Computed values

Formula	Space group	Case	Functional	Remark	Result	measured
W4Te11SeO48	P-1	(011) surface	r2SCAN meta-GGA	may be polar	surface energy 1.32 J/m2	-
CsGe	No. 218	-	derived from HSE06, and from the study of doping limits (r²SCAN, against HSE06's band edges)	-	span between the two doping limits 1.82 eV	-
Ba4Hf3Nb4O15	No. 123	-	r2SCAN meta-GGA	-	density 7.76 g/cm³; energy above competing phases 0 meV/atom; cohesive energy 6.91 eV/atom; states at Fermi level 0.09 per eV per atom	-
Ra6AgS5	No. 63	-	r²SCAN+rVV10	-	density 6.21 g/cm³; energy above competing phases 17 meV/atom; cohesive energy 4.30 eV/atom; states at Fermi level 0.28 per eV per atom	-
HgCrO4	Cmcm	-	r²SCAN+U	-	calculated band gap 1.76 eV	-
ordered Sr2Ag3Hg0.5Cd0.5As3O12	No. 2	-	r²SCANh	-	calculated band gap 2.36 eV	-
CuAlSi2P4	I-4	-	r2SCAN meta-GGA	-	density 3.04 g/cm³; energy above competing phases -9 meV/atom; cohesive energy 4.20 eV/atom	-
Mg4HfPd4	No. 139	-	r2SCAN meta-GGA	-	volume 16.9 Å³/atom	-
Ta2BSe2	No. 166	-	r²SCAN+rVV10	-	net magnetic moment 0.00 μB/atom	-
Th13O14Te12	P4/nmm	-	r²SCAN+rVV10	-	density 9.57 g/cm³; energy above competing phases 5 meV/atom; cohesive energy 6.94 eV/atom	-
Cd2HfSiO6	No. 14	-	r2SCAN meta-GGA	-	shear modulus 111 GPa; Young's modulus 287 GPa	-
Y2FeIr5B2	P4/mbm	-	r2SCAN meta-GGA	-	largest atomic moment 3.46 μB; magnetisation 0.37 T; size of the spin polarisation at Fermi level 23 %; lead of parallel spins over the best other order 24 meV per magnetic atom	-
BaNd4Os5Si15(110) slab	No. 79	-	r2SCAN meta-GGA	-	surface energy 1.45 J/m2	-
Ca2As2O7	No. 2	-	r2SCAN meta-GGA	-	density 3.97 g/cm³; energy above competing phases -11 meV/atom; cohesive energy 4.99 eV/atom	-
MoPt8	No. 139	-	r2SCAN meta-GGA	-	formation energy -0.19 eV/atom	-
NbAs2(40-1) slab	No. 12	-	r2SCAN meta-GGA	-	surface energy 1.36 J/m2	-
CsNb6P3S6	P-62m	-	r²SCAN+rVV10	-	formation energy -1.30 eV/atom	-
Bi2Se3	No. 59	-	r²SCAN+rVV10	-	shear modulus 12 GPa; Young's modulus 33 GPa	Bi2Se3 (rhombohedral, R-3m): Young's modulus = 58.6 GPa (298 K, 360 nm polycrystalline (001)-oriented film on sapphire, nanoindentation)
ordered In0.2Al0.8As	No. 4	start: r²SCAN	GW (G₀W₀@r²SCAN)	-	calculated band gap 2.52 eV	-
Ba10RuO11	No. 71	-	r2SCAN meta-GGA	-	formation energy -2.60 eV/atom	-
CuB2O4	P21/c	-	r2SCAN meta-GGA	-	volume 10.2 Å³/atom	CuB2O4 (I-42d): volume = 8.82 Å³/atom (diffraction)
Gd2Ge2O7	P41212	-	HSE06 hybrid DFT	the magnetic order is undecided	largest atomic moment 6.86 μB; magnetisation 0.00 T; lead of parallel spins over the best other order -1 meV per magnetic atom	-
La6Rh5(104) slab	No. 38	-	r2SCAN meta-GGA	-	surface energy 0.76 J/m2	-
Ti6Al4N3	R-3m	-	r2SCAN meta-GGA	-	bulk modulus 157 GPa	-
Si2AsH4(11-20) slab	No. 148	-	r2SCAN meta-GGA	may be polar	surface energy 0.18 J/m2	-
Hf4As8O27	No. 1	-	r2SCAN meta-GGA	-	formation energy -2.03 eV/atom	-
Ca3La5N7	No. 160	-	r2SCAN meta-GGA	-	net magnetic moment 0.00 μB/atom	-
AlB2-type TaB2	P6/mmm	-	r²SCAN+rVV10	-	bulk modulus 321 GPa	bulk modulus = 336.3 GPa (AlB2-type hexagonal, powder, equation of state from high-pressure X-ray diffraction)
K2NaBiO4	P2/c	-	r²SCAN+rVV10	-	net magnetic moment 0.00 μB/atom	-
BaSrMgWO6	F-43m	-	TASK	-	calculated excess of the least direct gap over the band gap in TASK 0.06 eV	-
ecandrewsite (ZnTiO3)	-	-	HSE06 hybrid DFT	-	calculated least direct gap 4.88 eV; density 5.19 g/cm³; energy above competing phases 25 meV/atom	band gap = 3.06 eV, density = 5.12 g/cm³ (298 K)
ordered Mg0.7Zn0.3O	No. 47	-	r2SCAN meta-GGA	-	calculated least direct gap 3.45 eV	-